Simulation summary

With DFT-PBE, we obtain for CaMn2Sb2 [P-3m1] (at 2 GPa) a largest spin moment on one atom of 3.755 μB. Experiment gives CaMn2Sb2 (trigonal CaAl2Si2-type, P-3m1) at ambient pressure an ordered moment of 2.8 μB (for Mn, neutron diffraction).
Calculations on Sn3Ge2 [P4/mbm, tetragonal] (+1% strain applied along the [110] axis) with SevenNet-l3i5 (machine-learned potential) yield a volume of 25 Å³ per atom.
With DFT-PBEsol, we obtain for α-Nb2C [Pnma, orthorhombic] (-0.8% strain applied along the [010] axis) a lattice constant a of 10.87 Å, a lattice constant b of 3.044 Å, a lattice constant c of 4.951 Å, a density of 8.020 g/cm³, a mean distance to the nearest neighbour of 2.158 Å and a shortest distance from Nb to its first shell of neighbours of 2.157 Å. Experiment gives unstrained Nb2C (Fe2N type, P63/mmc) a density of 7.8 g/cm³.
Calculations on NbMo3S8 [Imm2, orthorhombic] ((001) biaxial strain, ε = -1%) with PBE+D3(BJ) yield a volume of 17 Å³ per atom.
Calculations on MnGeO4 [Cmmm] with MACE-MPA-0 (machine-learned potential) yield a shear modulus (Hill average) of 107.9 GPa and a Young's modulus (Hill average) of 270.0 GPa.
With r2SCAN+D3(BJ), we obtain for ZnSn3O4 [I4mm, tetragonal] a formation energy of -1.3 eV per atom.
Calculations on Mg3ZnO4 [Pm-3m, cubic] (+1.2% shear deformation between [001] and [110]) with PBE+D3(BJ) yield a calculated smallest direct gap of 3.312 eV.
With WC, we obtain for Ni4Bi3Sb [P-3m1, trigonal] (P-3m1 ordering, 50% unlike pairs) a density of states within about 0.4 eV of the Fermi level of 0.600 states/eV per atom.
With DFT-PBE, we obtain for PbSrCuO3 [Imm2, orthorhombic] (lattice parameters set to BaSrCuO3 values) a calculated band gap of 0.0 eV.
Calculations on Ti7V [P-6m2, hexagonal] with DFT-PBEsol yield a lattice constant a of 2.872 Å, a lattice constant c of 18.19 Å, a density of 4.933 g/cm³ and a mean distance to the nearest neighbour of 2.793 Å.
With GW (G0W0 from PBEsol), we obtain for Mo4S5Se3 [Pm, monoclinic] (Pm ordering, 55% unlike pairs) a calculated band gap of 1.0 eV.
With DFT (LDA), we obtain for TaNbN2 [Imm2] (+3% biaxial strain in the (001) plane) an energy relative to the unstrained cell of 48.63 meV/atom and a mean in-plane stress, positive in tension of 23.43 GPa.
Calculations on Pd2AgCu [Fm-3m, cubic] with DFT-PBEsol yield a calculated band gap of 0.0 eV.
Calculations on ScNbSi4 [I4/mmm] with DFT-PBE yield a density of states within about 0.2 eV of the Fermi level of 0.568 states/eV per atom.
Calculations on Mg2Mn2SSeTe2 [P4mm, tetragonal] (lattice parameters set to Mg2Zn2SSeTe2 values) with rev-vdW-DF2 yield a mean distance to the nearest neighbour of 2.635 Å and a mean distance from the Mn site to its first shell of neighbours of 2.736 Å.
Calculations on Ba2FeSnO6 [Pmmm, orthorhombic] with DFT-r2SCAN yield a density of states within about 0.4 eV of the Fermi level of 0.060 states/eV per atom, a spin polarisation near the Fermi level of 46.01 % and a largest spin moment on one atom of 3.664 μB.